crystal & space group & case & functional & remark & result & experiment \\
\hline
InSbSeTe2 & Imm2, No. 44 & - & DFT-PBE & - & near-Fermi-level density of states (DOS, window half-width ≈ 0.2 eV) 0.414 states/eV per atom & - \\
Hg3Cd2MgSe6 & P3m1, No. 156 & - & DFT-PBEsol & - & average volume per atom 28.2 Å^3/atom & - \\
AgCuS & Cmcm & -3.6% biaxial strain in the (010) plane & DFT (LDA) & doubtful: it relaxed to a cell whose proportions differ from the given one's by over 8% & average volume per atom 15.7 Å^3/atom & unstrained AgCuS (Cmcm): volume 18.00 Å³/atom (diffraction) \\
B2 RuSi & - & - & DFT-PBE & - & near-Fermi-level density of states (DOS, window half-width ≈ 0.2 eV) 0.127 states/eV per atom; ΔE (vs. P213 phase) 2.97 meV per atom & - \\